First-principles data

Within PW91, AgNbO3 (Fd-3m) is found to have a mean electron effective mass of 0.43 electron masses.
Nb3W (P4/mmm) was studied in PW91, where its density of states within about 0.2 eV of the Fermi level equals 1.084 states/eV per atom and its mean Fermi velocity equals 5.602 10⁵ m/s.
IrMoNi2Si4 (Pm) (on the lattice of IrCoNi2Si4) was studied in DFT-PBEsol, where its density of states within about 0.2 eV of the Fermi level equals 0.480 states/eV per atom.
D022 Pt3V (uniaxial strain ∥ [110]: -3%, transverse dimensions constant) was studied in optB88-vdW, where its net magnetic moment equals 0.13 μB per atom. In experiments on unstrained Pt3V (I4/mmm), the saturation moment per atom is 0.025 μB (4.2 K, high-field magnetization to 150 kOe).
Within DFT-PBEsol, InSc2AlN4 (P-4m2) is found to have a lowest optical phonon at the zone centre (negative if imaginary) of 101.7 cm⁻¹, a mean electronic relative permittivity of 6.495 and a long-wavelength refractive index (mean over directions) of 2.549.
Within DFT (LDA), Cr3Si (Fm-3m) (remark: doubtful) is found to have a net magnetic moment of 0.29 μB per atom.
IrCoSi2 (P21) (+1% biaxial strain in the (001) plane) was studied in PW91, where its calculated band gap equals 0.00 eV.
CuInSn2 (P-6m2) was studied in PET-OMat-S (machine-learned potential), where its formation energy equals 0.04 eV per atom.